First-principles data

Calculations on Mg₂SnSe₄ (magnesium tin selenide) [Fd-3m, #227] (+1.6% biaxial strain in the (001) plane) with MN15 yield a computed VBM–CBM gap of 1.98 eV.
With HSE, we obtain for Zr₄FeCu₃ intermetallic [P4/mmm, #123] a net magnetization of 0.31 μB/atom.
Calculations on SrAuAl₂Ge (strontium gold aluminum germanide) [I4mm, #107] (at 1.5 GPa) with r²SCAN yield a volume per atom of 20.5 Å^3/atom.
Calculations on TiSe₂ (titanium selenide) [R-3m, #166] (+2.4% biaxial strain in the (0001) plane, other dimensions held) with SOGGA yield a computed VBM–CBM gap of 0.00 eV. As measured, unstrained TiSe2 (1T, normal (undistorted) phase, P-3m1) has a band gap of 0.08 eV (single crystal, ARPES).